First-principles data

As2S3, sheet, +2% uniaxial strain in its plane, at right angles to a shortest lattice vector
functional: PBEsol
computed band gap: 2.20 eV

cubic ordered Al0.75Ga0.25P (P-43m)
functional: HSE06@PBE
computed band gap: 2.31 eV

monoclinic Ta2NbCN2 (Cm)
functional: vdW-DF
computed band gap: 0.00 eV

monoclinic YInSc8Ga2N12 (C2/m)
functional: PBEsol
mean electron mass: 0.25 m_e

Cr3Pb (Pm-3n)
functional: MACE-MPA-0 (machine-learned potential)
energy of formation: 0.65 eV/atom

hexagonal YCo4B (P6/mmm), ferromagnetic order
functional: PBEsol
volume: 11.8 Å³/atom
measured: YCo4B (P6/mmm): volume 12.54 Å³/atom (diffraction)

rhombohedral NiMn (R-3m)
functional: MACE-MPA-0 (machine-learned potential)
volume: 11.4 Å³/atom
measured: NiMn (P4/mmm): volume 11.89 Å³/atom (diffraction)

TiSiC2 (Cm), -2.4% biaxial strain in the (001) plane
functional: PBE
hole mass (harmonic mean over directions): 0.914 m_e
energy relative to the unstrained cell: 14.55 meV/atom
mean in-plane stress, positive in tension: -8.341 GPa